| Formula | Space group | System | experimental value | Theory | Cell volume per atom [A^3/atom] |
|---|---|---|---|---|---|
| TiNbMo2 | Fm-3m | - | - | DFT (r2SCAN) | 16 |
| Li4NbO4 | I4/m | - | - | DFT (PBE) | 11 |
| Rh | Fm-3m | - | volume 13.75 Å³/atom (diffraction) | DFT (r2SCAN) | 14 |
| HfZr2SnS8 | I-4 | at a pressure of 2 GPa | - | DFT (PBEsol) | 20 |
| TaNbO5 | Pmm2 | - | - | DFT (PBE) | 13 |
| gamma-Nb4N3 | - | biaxially strained by +1.5% in the (110) plane | - | PET-OMat-S (machine-learned potential) | 12 |
| CdFe2O4 | I4_1/amd | biaxially strained by -2% in the (001) plane | - | DFT (PBEsol) | 11 |
| Hg2STe | P3m1 | biaxially strained by +2% in the (0001) plane | - | DFT (r2SCAN) | 31 |
| Na3BrI2 | P-3m1 | - | - | WC | 31 |
| MgAl3B8 | Fmmm | - | - | PET-OMat-S (machine-learned potential) | 9 |
| Li2CuI3 | P-3m1 | - | - | DFT (PBEsol) | 24 |
| TaMoCo2 | Cmmm | - | - | PET-OMat-S (machine-learned potential) | 14 |
| HfSi5C3Ge3 | P3m1 | - | - | PET-OMat-S (machine-learned potential) | 15 |
| Pt3NiAl4 | R3 | biaxially strained by +0.5% in the (0001) plane | - | PET-OMAD-S (machine-learned potential) | 14 |
| InGa2Al3P6 | Cm | uniaxial strain ∥ [001]: +0.8% | - | GFN1-xTB (tight binding) | 22 |
| pyrochlore La2Zr2O7 | - | - | volume 14.26 Å³/atom (diffraction) | PET-MAD-S 1.6 (machine-learned potential) | 14 |
| In7P6As | Imm2 | uniaxial strain ∥ [001]: -1% | - | PET-OMat-S (machine-learned potential) | 27 |
| Mg2Cd4S3Se3 | P3m1 | at a pressure of 6 GPa | - | PET-MAD-S 1.6 (machine-learned potential) | 24 |
| K5AgS3 | P-62m | - | - | DFT (LDA) | 30 |
| hexagonal Ni2In | P6_3/mmc | - | volume 12.97 Å³/atom (diffraction) | DFT (PBEsol) | 14 |
| Hg2SSe | P3m1 | biaxially strained by -2.25% in the (0001) plane | - | Stillinger-Weber (force field) | 26 |
| PdO2 | P4_2/mnm | - | - | DFT (PBE) | 11 |
| SrCaZr2O6 | Cmmm | - | - | DFT (PBEsol) | 13 |
| Zn3InGaO6 | R3m | uniaxial strain ∥ [1-100]: +2.4% | - | DFT (PBEsol) | 12 |